* ordered Sn0.5Ge0.5O2 (space group I41/a): r2SCAN meta-GGA formation energy per atom -1.72 eV/atom
* BaV2O6(111) slab (space group Pbam): r2SCAN+rVV10 γ_surf 0.55 J/m2
* MnSnGeO6 (space group P-31c): r2SCAN+U bulk elastic modulus 229 GPa
* Mg3Sn2 (space group R-3c): r2SCAN meta-GGA bulk elastic modulus 47 GPa
* Hf3Ge2 (space group P4/mbm): r2SCAN meta-GGA total magnetic moment per atom 0.00 Bohr magnetons per atom
* SbNOF6 (space group P1): r2SCAN+rVV10 total magnetic moment per atom 0.00 Bohr magnetons per atom
* Fe2Co(213) slab (space group I4/mmm): r2SCAN meta-GGA work function Φ 4.14 eV
* CsHgAlSe3 (space group P21/c), temperature: 300: r2SCAN meta-GGA phonon thermal conductivity along the c axis at 300 K from r2SCAN Boltzmann transport calculations 0.15 W/(m K)
* CaB2O4 (space group P63): r2SCAN meta-GGA mean atomic volume 8.9 Å³/atom [experimental value: CaB2O4 (Pccn): volume 10.35 Å³/atom (diffraction)]
* ordered ZnZr0.9375Ti0.0625N2 (space group P1): r2SCAN meta-GGA static dielectric constant κ 15.6
* LaZr6Ni7In3Bi4 (space group R3), temperature: 300: Boltzmann equation in PET-MAD, on a structure that the potential relaxed and DFT didn't proportion of heat-carrying phonon scattering due to 4-phonon interactions at 300 K (Peierls-Boltzmann equation, machine-learning force field) 3.0 %, phonon mean free path at 50% cumulative lattice thermal conductivity at 300 K (BTE, machine-learning potential) 68.5 nm, BTE-calculated a-axis lattice thermal conductivity κL at T = 300 K using a machine learning potential (MLP) 4.37 W/(m K), b-axis lattice thermal conductivity at 300 K (machine-learned interatomic potential, phonon BTE) 4.37 W/(m K), κL along c at 300 K (MLIP-BTE) 4.59 W/(m K)
* Ga2Te5 (space group P4/mcc): r2SCAN+rVV10 mean atomic volume 32.4 Å³/atom